Calculated properties

With an estimate of Ce³⁺'s light (PBEsol ΔSCF and a learned potential's force constants, scaled to measurement), we obtain for tetragonal BaSr2SiO5 [I4/mcm] an estimated Ce³⁺ 5d→4f emission energy of 2.58 eV.
Calculations on cubic Sc3HfAs4 [Pm-3m] with DFT (r2SCAN) yield an incompressibility of 104 GPa.
With r2SCAN+rVV10, we obtain for tetragonal Ta3WNS [P4mm] a theoretical density of 14.32 g/cm^3, an energy relative to competing phases of 234 meV per atom, a cohesive energy of 7.56 eV per atom and a DOS at the Fermi level of 0.33 per eV per atom.
With r2SCAN+rVV10, we obtain for tetragonal NiSn3As4 [I-42m] a formation enthalpy of -0.09 eV per atom.
Calculations on YMoN2 [Pnma] with DFT (r2SCAN) yield a theoretical density of 7.37 g/cm^3, an energy relative to competing phases of -60 meV per atom, a cohesive energy of 6.14 eV per atom and a DOS at the Fermi level of 0.08 per eV per atom.
Calculations on orthorhombic Cs3WAsSe3 [Pnma] with DFT (r2SCAN) yield a formation enthalpy of -0.99 eV per atom.
With DFT (r2SCAN), we obtain for cubic Ba2RhH6(551) [Fm-3m] a workfunction of 2.09 eV.
With r2SCAN+rVV10, we obtain for monoclinic EuMg3(BF4)8 [C2/m] an incompressibility of 19 GPa.
Calculations on trigonal TiW2N4 [P-3m1] with DFT (r2SCAN) yield a volume of 11.0 Å3/atom.
With r2SCAN+rVV10, we obtain for the (101) surface of Rh5Bi8 [C2/m] a workfunction of 4.04 eV.
With DFT (r2SCAN), we obtain for tetragonal Mg4Ga2N(101) [I41/amd] a workfunction of 3.27 eV.
With hybrid DFT (HSE06), we obtain for monoclinic Gd7AlNbV7O32 [Cm] a theoretical density of 5.40 g/cm^3 and an energy relative to competing phases of 70 meV per atom.
Calculations on Y3Ni8Ge8 [C2/m] with DFT (r2SCAN) yield a net spin moment of 0.00 μB per atom.
With r2SCAN+rVV10, we obtain for the (011) facet of orthorhombic strontium zinc oxide (SrZnO2) [Pnma] an E_surf of 1.40 J/m².
With DFT (r2SCAN), we obtain for monoclinic SnNbO4 [Cm] a formation enthalpy of -2.31 eV per atom.
With DFT (r2SCAN), we obtain for tetragonal ordered GeTe0.4S1.6 [I-4] an energy relative to competing phases of 29 meV per atom.
Calculations on tetragonal CdZn3Be4Se8 [P-42m] (carriers: holes) with HSE06 with spin-orbit coupling where it matters, averaged at 300 K, over all directions yield an average effective mass of holes with the HSE06 hybrid functional of 0.52 mₑ.
Calculations on the (-111) surface of BaIrO4 [P-1] with DFT (r2SCAN) yield an E_surf of 0.47 J/m².
Calculations on rhombohedral Rb3La2AuS4 [R-3m] with r2SCANh yield a formation enthalpy of -1.82 eV per atom.
Calculations on tetragonal sodium perrhenate (NaReO4) [I41/a] with DFT (r2SCAN) yield a formation enthalpy of -1.98 eV per atom. Experiment gives it a formation enthalpy of -1057.1 kJ/mol (298 K).
Calculations on hexagonal ScAl3C3 [P63/mmc] with DFT (r2SCAN) yield an ε_elec from r2SCAN of 9.89.
Calculations on Hf5Re3Hg3 [I4mm] with DFT (r2SCAN) yield a net spin moment of 0.00 μB per atom.
Calculations on orthorhombic NbPt(001) [Pmmn] with DFT (r2SCAN) yield a workfunction of 3.75 eV.
With DFT (r2SCAN), we obtain for CaIr2Si [Cmcm] a volume of 17.0 Å3/atom.